First-principles data

Calculations on intermetallic LaPb3 [Pm-3m] with DFT (PBEsol) yield a longitudinal sound speed in the polycrystalline material of 2.847 km/s, a shear sound speed (polycrystalline) of 1.495 km/s and a θD^el of 162.1 K.
Calculations on rocksalt ScP with MACE-MPA-0 (machine-learned potential) yield a longitudinal sound speed in the polycrystalline material of 7.710 km/s, a shear sound speed (polycrystalline) of 4.683 km/s and a θD^el of 580.0 K.
Calculations on SnGe (tin germanide) [P63/mmc] with r2SCAN meta-GGA yield a longitudinal sound speed in the polycrystalline material of 3.555 km/s, a shear sound speed (polycrystalline) of 1.706 km/s and a θD^el of 197.3 K.
Calculations on SrTiO3 (strontium titanium oxide) [P4mm] with rigid-ion Morse (force field) (remark: doubtful) yield a longitudinal sound speed in the polycrystalline material of 7.676 km/s, a shear sound speed (polycrystalline) of 4.368 km/s and a θD^el of 630.2 K. Measurements on SrTiO3 (Pm-3m) find a Debye temperature of 490 K. Measurements on SrTiO3 (perovskite structure, Pm-3m) find a transverse speed of sound of 4.78 km/s (polycrystal). Measurements on SrTiO3 (perovskite, Pm-3m) find a longitudinal speed of sound of 8.03 km/s (isotropic aggregate).
With CHGNet 0.3.0 (machine-learned potential), we obtain for Cs2NaFeF6 (cesium sodium iron fluoride) [Fm-3m] a longitudinal sound speed in the polycrystalline material of 3.413 km/s, a shear sound speed (polycrystalline) of 1.697 km/s and a θD^el of 218.4 K.
With MACE-MPA-0 (machine-learned potential), we obtain for intermetallic MoRu3 [Pm-3m] a longitudinal sound speed in the polycrystalline material of 6.700 km/s, a shear sound speed (polycrystalline) of 3.824 km/s and a θD^el of 519.2 K.
With PET-OMAD-S (machine-learned potential), we obtain for SiAs2 [Pa-3] (on the lattice of SiP2) a longitudinal sound speed in the polycrystalline material of 6.799 km/s, a shear sound speed (polycrystalline) of 3.450 km/s and a θD^el of 463.7 K.
With SevenNet-l3i5 (machine-learned potential), we obtain for rock-salt ScN [Fm-3m] a longitudinal sound speed in the polycrystalline material of 9.521 km/s, a shear sound speed (polycrystalline) of 5.740 km/s and a θD^el of 837.9 K. In experiments on it, the Debye temperature is 721 K.
Calculations on GaP (gallium phosphide) (same cell size and shape as InP) with PBE+D3(BJ) yield a longitudinal sound speed in the polycrystalline material of 4.754 km/s, a shear sound speed (polycrystalline) of 3.357 km/s and a θD^el of 368.5 K. Experimentally, unstrained GaP (zincblende, F-43m) has a Debye temperature of 445 K.
With r2SCAN meta-GGA, we obtain for NiAs-type AlAs a longitudinal sound speed in the polycrystalline material of 5.564 km/s, a shear sound speed (polycrystalline) of 2.868 km/s and a θD^el of 364.4 K. When AlAs (F-43m) is measured, the longitudinal speed of sound is 5.7 km/s (approximate, derived from GaAs/AlAs superlattice line frequencies with elastic model, along growth axis, Raman folded acoustic phonons). When AlAs (cubic, F-43m) is measured, the Debye temperature is 417 K (300 K).
Calculations on body-centered cubic Ta with CHGNet 0.3.0 (machine-learned potential) yield a longitudinal sound speed in the polycrystalline material of 3.755 km/s, a shear sound speed (polycrystalline) of 1.282 km/s and a θD^el of 164.6 K. When it is measured, the longitudinal speed of sound is 4159 m/s (293 K), the transverse speed of sound is 2 km/s (293 K) and the Debye temperature is 230 K (approximate value).
Calculations on Cu with DFT (PBEsol) (remark: doubtful) yield a longitudinal sound speed in the polycrystalline material of 5.239 km/s, a shear sound speed (polycrystalline) of 2.568 km/s and a θD^el of 383.3 K. Measurements on it find a longitudinal speed of sound of 4.6 km/s (commercially pure copper M2), a transverse speed of sound of 2.3 km/s (298 K) and a Debye temperature of 344 K (fcc, 0 K, from elastic constants).
Calculations on NbMnCoGa [F-43m] with SevenNet-l3i5 (machine-learned potential) yield a longitudinal sound speed in the polycrystalline material of 4.321 km/s, a shear sound speed (polycrystalline) of 1.436 km/s and a θD^el of 204.5 K.
Calculations on cubic CsHgCl3 [Pm-3m] with PET-OMat-S (machine-learned potential) yield a longitudinal sound speed in the polycrystalline material of 2.990 km/s, a shear sound speed (polycrystalline) of 1.520 km/s and a θD^el of 160.7 K.
Calculations on Li2InMg [Fm-3m] (at 2 GPa) with PET-OMat-S (machine-learned potential) yield a longitudinal sound speed in the polycrystalline material of 4.593 km/s, a shear sound speed (polycrystalline) of 2.812 km/s and a θD^el of 354.3 K.
Calculations on BaB6 [Pm-3m] with AM05 yield a longitudinal sound speed in the polycrystalline material of 8.634 km/s, a shear sound speed (polycrystalline) of 5.513 km/s and a θD^el of 812.9 K. Measurements on BaB6 (Pm-3m) find a Debye temperature of 824 K.
Calculations on Zn4SeS3 [P-43m] with PET-OMat-S (machine-learned potential) yield a longitudinal sound speed in the polycrystalline material of 5.024 km/s, a shear sound speed (polycrystalline) of 2.741 km/s and a θD^el of 329.8 K.
With PET-MAD-S 1.6 (machine-learned potential), we obtain for intermetallic MgCd3 [Pm-3m] a longitudinal sound speed in the polycrystalline material of 3.070 km/s, a shear sound speed (polycrystalline) of 1.332 km/s and a θD^el of 162.0 K.
With MACE-MPA-0 (machine-learned potential), we obtain for L12 NbZn3 [Pm-3m] a longitudinal sound speed in the polycrystalline material of 6.048 km/s, a shear sound speed (polycrystalline) of 3.359 km/s and a θD^el of 448.2 K.
With GFN1-xTB (tight binding), we obtain for B3P2As [Cmc21] a longitudinal sound speed in the polycrystalline material of 9.450 km/s, a shear sound speed (polycrystalline) of 5.962 km/s and a θD^el of 845.3 K.
With PET-OMat-S (machine-learned potential), we obtain for Ru4AlGaO8 (ruthenium aluminum gallium oxide) [F-43m] a longitudinal sound speed in the polycrystalline material of 5.887 km/s, a shear sound speed (polycrystalline) of 2.189 km/s and a θD^el of 332.5 K.
Calculations on Heusler TiRu2Al with MACE-MPA-0 (machine-learned potential) yield a longitudinal sound speed in the polycrystalline material of 6.475 km/s, a shear sound speed (polycrystalline) of 3.599 km/s and a θD^el of 492.3 K.
With EAM (force field), we obtain for Ni a longitudinal sound speed in the polycrystalline material of 5.739 km/s, a shear sound speed (polycrystalline) of 3.089 km/s and a θD^el of 463.1 K. Experiment gives Ni (Fm-3m) a longitudinal speed of sound of 6.04 km/s (polycrystal, 295 K), a transverse speed of sound of 2.989 km/s (polycrystal, ultrasonic) and a Debye temperature of 390 K (bulk value).
With PET-OMat-S (machine-learned potential), we obtain for VNiSi (vanadium nickel silicide) [F-43m] a longitudinal sound speed in the polycrystalline material of 6.751 km/s, a shear sound speed (polycrystalline) of 3.600 km/s and a θD^el of 501.3 K.